Simulation summary

HISS run on GeS2 (P3121), +0.75% biaxial strain in the (0001) plane finished: theoretical band-gap energy = 3.65 eV; vs experimental value: unstrained GeS2 (amorphous): optical gap = 3.2 eV (298 K, approximate)
r2SCAN+D3(BJ)-ATM run on thortveitite (Sc2Si2O7) (C2/m), +1.5% biaxial strain in the (100) plane finished: theoretical band-gap energy = 4.87 eV
DFT-PBEsol run on ordered Al₀.₅Sc₀.₅N (P-4m2) finished: theoretical band-gap energy = 2.06 eV
HSE12 run on SrSb₂SnO₆ (R3), +3% uniaxial strain along [0001] finished: theoretical band-gap energy = 4.68 eV
DFT-PBEsol run on Cu₂CdPbS₂Se₂ (C2), +2.4% shear strain between [010] and [100] finished: theoretical band-gap energy = 0.00 eV
B3LYP run on Ga₄AsPSb₂ (I-4), +0.5% uniaxial strain along [100] finished: theoretical band-gap energy = 0.94 eV
DFT (LDA) run on SnGe4Se4Te (R3m), +1.5% biaxial strain in the (0001) plane finished: theoretical band-gap energy = 0.37 eV
hybrid DFT (HSE06) run on SrTa₂O₆ (P4/mmm) finished: theoretical band-gap energy = 3.65 eV; vs experimental value: SrTa2O6 (Pnma): band gap = 4.4 eV (powder, diffuse-reflection absorption spectroscopy)
M06-SX run on In₂AlGaB₂As₆ (P1) finished: theoretical band-gap energy = 1.05 eV
HSE06+D3(BJ) run on Ti₂Sn₃S₇Se₃ (P3m1) finished: theoretical band-gap energy = 0.70 eV
PBEsol+D3 run on InGaAl₂Sb₄ (P-4m2) finished: theoretical band-gap energy = 0.61 eV
vdW-DF2 run on Sc3BiSeTe5 (Cm), -1% biaxial strain in the (100) plane finished: theoretical band-gap energy = 0.90 eV
sX-LDA run on Cd₂Be₂S₃Se (R3m), -1.5% uniaxial strain along [1-100] finished: theoretical band-gap energy = 2.14 eV
DFT (LDA) run on Sn₂Ge₂STe₃ (R3m), -1.5% biaxial strain in the (0001) plane (remark: doubtful: the gap is so narrow that the bands may be crossed or inverted) finished: theoretical band-gap energy = 0.13 eV
WC run on orthorhombic OsB2 (Pmmn), -1% biaxial strain in the (001) plane finished: theoretical band-gap energy = 0.00 eV; vs experimental value: unstrained OsB2 (Pmmn): band gap = 0 eV (a metal, no gap)
HSE12s run on LaPdNiZn (R3m) finished: theoretical band-gap energy = 0.00 eV